DFT results

Q: What does DFT-LDA give for sulvanite-type Cu3VTe4 (P-43m)?
A: The calculated band-gap energy is 0.5 eV.

Task: estimate the HSE06 hybrid DFT result for tetragonal ordered NaBa0.5Sr0.5As (P-4m2, tetragonal).
Answer: calculated band-gap energy 1.5 eV

As measured, MoTe2 (2H, P63/mmc) has a band gap of 0.88 eV (300 K, infrared measurement at ambient conditions).
Q: What does GW (G0W0 from r2SCAN) give for 3R-MoTe2 (R3m, rhombohedral)?
A: The calculated band-gap energy is 1.1 eV.

Task: estimate the mBEEF result for LaPtP (P63/mmc).
Answer: calculated band-gap energy 0.0 eV

Task: estimate the HSE06 hybrid DFT result for hexagonal C2InNb4P (P-6m2, hexagonal).
Answer: calculated band-gap energy 0.0 eV

Q: What does DFT (PBEsol) give for rhombohedral Au2PdSn (R3m, rhombohedral) (with the lattice vectors of Au2CuSn)?
A: The calculated band-gap energy is 0.0 eV.

Q: What does HSE06 hybrid DFT give for tetragonal ordered MgSe0.5Te0.5 (I-42d, tetragonal) (under 1.5 GPa)?
A: The calculated band-gap energy is 3.4 eV.

Task: estimate the GW (G0W0 from HSE06) result for rhombohedral Br6MgSn (R-3, rhombohedral).
Answer: calculated band-gap energy 3.2 eV